First-principles data

Sn4S5 (I4/m, No. 87), +1.2% biaxial strain in the (110) plane
functional: HSE06
computed E_gap: 0.00 eV

Sc2GaAlN4 (I-4), +1.6% biaxial strain in the (001) plane
functional: HSE06
computed E_gap: 3.98 eV

β-cristobalite SiO2 (I-42d, No. 122), +0.8% biaxial strain in the (001) plane
functional: MS2
computed E_gap: 6.18 eV
observed: unstrained SiO2 (P3221): optical gap = 9.65 eV (low-loss EELS onset)

HfNiCuAl (Imm2, No. 44)
functional: r²SCAN+rVV10
computed E_gap: 0.00 eV

Cs3F2I (P-3m1, No. 164)
functional: HSEsol
computed E_gap: 4.19 eV

SnPt3S8 (P-3m1, No. 164)
functional: HSEsol
computed E_gap: 1.09 eV

Al5P3BiSb (R3m, No. 160), +3.6% shear strain between [1-100] and [0001]
functional: HSE06
remark: doubtful
computed E_gap: 0.25 eV

ScP2 (P6/mmm, No. 191)
functional: HSE06
computed E_gap: 0.00 eV

In4As3Sb (R3m)
functional: r²SCAN+SOC
computed E_gap: 0.00 eV

CrCo2Al (Fm-3m, No. 225), +2% biaxial strain in the (001) plane, other dimensions held
functional: PBEsol+DMFT
computed E_gap: 0.00 eV
observed: unstrained CrCo2Al (L2_1, Fm-3m): band gap = 0 eV (metallic, no gap)

Pb5SnS4Se2 (P-3m1, No. 164)
functional: r²SCAN+rVV10
computed E_gap: 0.33 eV

InSbGeTe4 (R3m, No. 160), +2% biaxial strain in the (0001) plane
functional: HSEsol+SOC
computed E_gap: 0.37 eV

Ba2Li (I4/mcm, No. 140), on the lattice of Ba2Zn
functional: OFR2
computed E_gap: 0.00 eV

wurtzite MgSe (P6_3mc, No. 186)
functional: AM05
computed E_gap: 2.65 eV
observed: MgSe (zincblende, F-43m): band gap = 4.0 eV

V4NiPd (Cmmm, No. 65), -3% biaxial strain in the (001) plane
functional: HSE06
computed E_gap: 0.00 eV

BaAg2Ga2 (I4/mmm)
functional: r²SCAN+SOC
computed E_gap: 0.00 eV

Nb2Ni (I4/mcm)
functional: HSE06
computed E_gap: 0.00 eV

Sr5N2S2 (C2/m, No. 12)
functional: HSE06
computed E_gap: 1.66 eV

CaAuZn2Pb (I4mm)
functional: rMS-RPBEl
computed E_gap: 0.00 eV

Cs2PdSe2 (Immm, No. 71), on the lattice of Cs2PdS2
functional: r²SCAN+D3(BJ)-ATM
computed E_gap: 1.08 eV

CsZn2GaSe4 (I222)
functional: PBEsol
computed E_gap: 1.70 eV

ordered InP0.6As0.4 (Cm, No. 8), at 2 GPa
functional: LDA
computed E_gap: 0.20 eV
observed: InP0.6As0.4 (alloy, F-43m): band gap = 0.93 eV (film, 4 K, photoluminescence)

HfNbSe3Te (P3m1, No. 156)
functional: MS0
computed E_gap: 0.00 eV

SrMg2AsSb (P3m1, No. 156), on the lattice of CaMg2AsSb
functional: PBEsol
computed E_gap: 0.87 eV